Simulation summary

Formula	Space group	Case	Method	Volume per atom [A^3/atom]	measured
Pr10Mn3Sb3	P-62m	-	DFT (PBE)	30.8	-
Nb6CN2	P-3m1, no. 164	-1% biaxial strain in the (0001) plane	DFT (r2SCAN)	13.7	-
Bi4AsO4I	C2/m, no. 12	-1.5% uniaxial strain along [001]	DFT (r2SCAN)	20.2	-
TiSnTe4	P2/m, no. 10	+2% uniaxial strain along [010]	PBE+D3(BJ)	28.9	-
BaZn2As2	Pnma, no. 62	-3% uniaxial strain along [100]	DFT-LDA	21.4	unstrained BaZn2As2 (Pnma): volume 23.19 Å³/atom (diffraction)
Na6MnV2F18	P1, no. 1	-	PBE+U	14.0	-
TaNbS2F4	P4/mmm	-3% uniaxial strain along [100]	CHGNet 0.3.0 (machine-learned potential)	20.0	-
HgCdTe2	R3m	-	DFT (PBEsol)	35.1	-
NaLiTa2O6	Cmmm, no. 65	-	DFT (PBEsol)	11.6	-
Heusler TmAu2In	Fm-3m, no. 225	-	DFT (PBEsol)	20.4	volume 20.14 Å³/atom (diffraction)
Al2SeS	P-6m2	+1.5% biaxial strain in the (0001) plane	PBE+D3(BJ)	23.4	-
InGa2As2Sb	P3m1, no. 156	-	WC	27.1	-
KSrCl3	P4/mbm, no. 127	-	PET-OMAD-S (machine-learned potential)	32.2	-
wurtzite AlN	P63mc	-	PET-OMat-S (machine-learned potential)	10.6	volume 10.43 Å³/atom (diffraction)
Ba2ZrTiO6	P4mm, no. 99	-	DFT-LDA	13.3	-
In4P2AsSb	P-4m2	-	DFT (PBE)	29.3	-